crystal; symmetry; case; theory; remark; result; experiment
Pb₂Sn₂STe₂Se; Pm; -; HSE06; doubtful; electron effective mass m* 0.21 m_e; -
RhIr₂Ru₃Mo₂; Amm2; -; optPBE-vdW; -; electronic density of states near the Fermi level (within about 0.2 eV) 0.582 states/eV per atom; -
Bi₂Ca₂RbCs; P4mm; -; r2SCAN; -; "lowest ω_opt(Γ) (< 0 if imaginary) 42.00 1/cm; Tr(κL)/3 at room temperature 1.199 W/m-K; lattice thermal conductivity κ⊥ (normal to c) at room temperature 1.504 W/m-K; lattice thermal conductivity in the c direction at room temperature 0.591 W/m-K; direction-averaged lattice contribution to the thermal conductivity at room temperature with every element isotopically pure 1.225 W/m-K"; -
Mo₂PbCaO₈; I4̄; -; PBEsol; -; total (electronic + ionic) dielectric constant 16.7; -
In₂SrS₂Se₂; Cccm; -; r2SCAN; -; "lowest ω_opt(Γ) (< 0 if imaginary) 49.69 1/cm; Tr(κL)/3 at room temperature 1.923 W/m-K; direction-averaged lattice contribution to the thermal conductivity at room temperature with every element isotopically pure 1.938 W/m-K"; -
TaMo₂VS₈; Pmm2; shear strain of +3% between the [010] and [100] directions; HSE06+D3(BJ); -; calculated band gap 0.00 eV; -
NbHfCo₄Si₄; Cmmm; ε_[100] = +2.4%, uniaxial; PBEsol; -; lowest ω_opt(Γ) (< 0 if imaginary) 112.2 1/cm; -
V₄CN₃; Cmm2; -; r2SCAN; -; "ρ 6.189 g cm⁻³; mean nearest-neighbor separation 2.059 Å; lattice constant a 5.268 Å; b 5.507 Å; c 4.768 Å; average of the 6 shortest interatomic distances from the V site 2.064 Å"; -
Bi₄Ga₄HgSe; R3m; -; PET-MAD-S 1.6 (machine-learned potential); -; lowest ω_opt(Γ) (< 0 if imaginary) 19.42 1/cm; -
VTi2SiC4; P3m1; -; MACE-MPA-0 (machine-learned potential); -; atomic volume 12.1 Å³/atom; -
NbAgCu4; F-43m; -; r2SCAN+SOC; -; atomic volume 13.3 Å³/atom; -
InNaTe₂; P4̄m2; -; PET-MAD-S 1.6 (machine-learned potential); -; atomic volume 37.9 Å³/atom; InNaTe2 (I4/mcm): volume 31.53 Å³/atom (diffraction)